{"compound": "Tl3Sr2BaS3Cl3", "space_group": "Cm, no. 8", "system": "under biaxial strain of +2% in the (001) plane", "method": "GGA-PBEsol", "V/N [Å^3/atom]": 31.5}
{"compound": "In5PAs2Sb2", "space_group": "Imm2, no. 44", "method": "PET-MAD-S 1.6 (machine-learned potential)", "V/N [Å^3/atom]": 30.2}
{"compound": "LaTaO4 (lanthanum tantalate)", "space_group": "Cmc21, no. 36", "method": "HSE", "V/N [Å^3/atom]": 13.7, "experiment": "volume 13.70 Å³/atom (diffraction)"}
{"compound": "K2ScInCl6", "space_group": "R-3", "method": "GGA-PBEsol", "V/N [Å^3/atom]": 30.0}
{"compound": "BGe2P", "space_group": "I-42d, no. 122", "method": "LDA", "V/N [Å^3/atom]": 16.1}
{"compound": "NiCo3", "space_group": "Pm-3m, no. 221", "system": "at 6 GPa", "method": "PET-OMat-S (machine-learned potential)", "V/N [Å^3/atom]": 10.5}
{"compound": "Pt7Al", "space_group": "Fm-3m", "method": "r²SCAN", "V/N [Å^3/atom]": 15.0}
{"compound": "W2VNb", "space_group": "P4/mmm, no. 123", "method": "GGA-PBEsol", "V/N [Å^3/atom]": 15.3}
{"compound": "ZnO", "space_group": "F-43m", "method": "r²SCAN", "V/N [Å^3/atom]": 11.9, "experiment": "ZnO (P63mc): volume 11.90 Å³/atom (298 K, diffraction)"}
{"compound": "Co4Cr3Ge2", "space_group": "P-3m1, no. 164", "method": "GGA-PBEsol", "V/N [Å^3/atom]": 11.3}
{"compound": "CdMgO2", "space_group": "R-3m, no. 166", "method": "GGA-PBEsol", "V/N [Å^3/atom]": 11.2}
{"compound": "InGa3AsBi3", "space_group": "Amm2, no. 38", "system": "under biaxial strain of +0.5% in the (001) plane", "method": "MACE-MPA-0+D3(BJ) (machine-learned potential)", "V/N [Å^3/atom]": 30.8}
{"compound": "Cs2Ca2AsBi", "space_group": "P4mm, no. 99", "method": "PET-OMAD-S (machine-learned potential)", "V/N [Å^3/atom]": 39.6}
{"compound": "TiPd2In", "space_group": "P4/mmm", "method": "vdW-DF-cx", "V/N [Å^3/atom]": 16.6}
{"compound": "Lu4Se3O4", "space_group": "Amm2", "method": "MACE-MPA-0 (machine-learned potential)", "V/N [Å^3/atom]": 17.0}
{"compound": "ZnMgSi2Sb3P", "space_group": "P1, no. 1", "system": "+0.8% [001] uniaxial strain", "method": "GGA-PBEsol", "V/N [Å^3/atom]": 26.0}
{"compound": "Au4AgMg2", "space_group": "I4/mmm, no. 139", "method": "r²SCAN", "V/N [Å^3/atom]": 18.8}
{"compound": "Al2LaSi2", "space_group": "P-3m1, no. 164", "method": "GGA-PBEsol", "V/N [Å^3/atom]": 21.3}
{"compound": "Pb3ZnSe2Te2", "space_group": "R3m", "method": "PET-MAD-S 1.6 (machine-learned potential)", "V/N [Å^3/atom]": 30.5}
{"compound": "YZn2Al2", "space_group": "Fmmm", "method": "GGA-PBEsol", "V/N [Å^3/atom]": 17.8}
{"compound": "Ga2S2Se", "space_group": "Imm2, no. 44", "method": "r²SCAN", "V/N [Å^3/atom]": 22.9}
{"compound": "Ga3PAs2", "space_group": "P3m1, no. 156", "system": "+1% [0001] uniaxial strain", "method": "GGA-PBEsol", "V/N [Å^3/atom]": 21.9}
{"compound": "ZrScP2", "space_group": "C2/m, no. 12", "method": "MACE-MPA-0 (machine-learned potential)", "V/N [Å^3/atom]": 18.3}
{"compound": "ZrCs2Br5I", "space_group": "I4mm, no. 107", "method": "GGA-PBEsol", "V/N [Å^3/atom]": 36.5}